Calculated properties

- ordered NiGe0.5Si0.5 (space group Pmn21), (001) biaxial strain, ε = -1.5%: DFT (PBE) average in-plane stress (tensile positive) -3.292 GPa
- W2RuFe3 (space group Ama2), -1% biaxial strain in the (010) plane: MACE-MPA-0 (machine-learned potential) mean atomic volume 13 Å³/atom
- TiSn3O8 (space group C2/m): LAK calculated smallest valence-to-conduction band gap at the same k-point 2.947 eV
- ordered MgSe0.8Te0.2 (space group I-4m2): PET-OMat-S (machine-learned potential) wavenumber of the lowest-lying optical phonon at the Brillouin zone centre (negative if imaginary) 42.41 1/cm
- zinc telluride (ZnTe), (001) biaxial strain, ε = +1%: DFT (PBE) (remark: doubtful) εs 12; vs observed: unstrained ZnTe (F-43m): static permittivity 10.1 (300 K)
- ordered MoS0.5Se1.5, freestanding sheet: MACE-MPA-0 (machine-learned potential) formation energy -0.7 eV/atom
- cadmium bromide (CdBr2), freestanding sheet, -0.75% equibiaxial in-plane strain: hybrid DFT (HSE06) calculated smallest valence-to-conduction band gap at the same k-point 4.228 eV
- Ta2O5 (space group Pbam): DFT (r2SCAN) mean atomic volume 17 Å³/atom; vs observed: Ta2O5 (Pmmm): volume 12.73 Å³/atom (diffraction)
- palladium nickel germanide (PdNiGe) (space group P3m1), (0001) biaxial strain, ε = +1.6%: MACE-MPA-0 (machine-learned potential) strain energy 2.911 meV/atom, average in-plane stress (tensile positive) 1.812 GPa
- yttrium indium aluminum nitride (YIn2AlN4) (space group I4/mmm): DFT (PBE) cell length a 4.732 Å, cell parameter along the c axis 8.946 Å, calculated density 6.658 g/cm³, ⟨dNN⟩ 2.162 Å, shortest Y–neighbor distance in the first coordination shell 2.366 Å, longest Y–X distance (X = first-shell neighbor) 2.478 Å
- europium silver phosphide (Eu6Ag23P) (space group Fm-3m): PBE+U cell length a 13.82 Å
- ordered Si0.5Sn0.5 (space group P63mc), (0001) biaxial strain, ε = +0.5%: DFT (PBE) cell length a 4.297 Å, cell parameter along the c axis 7.029 Å, calculated density 4.337 g/cm³, ⟨dNN⟩ 2.631 Å, shortest Si–neighbor distance in the first coordination shell 2.631 Å, longest Si–X distance (X = first-shell neighbor) 2.638 Å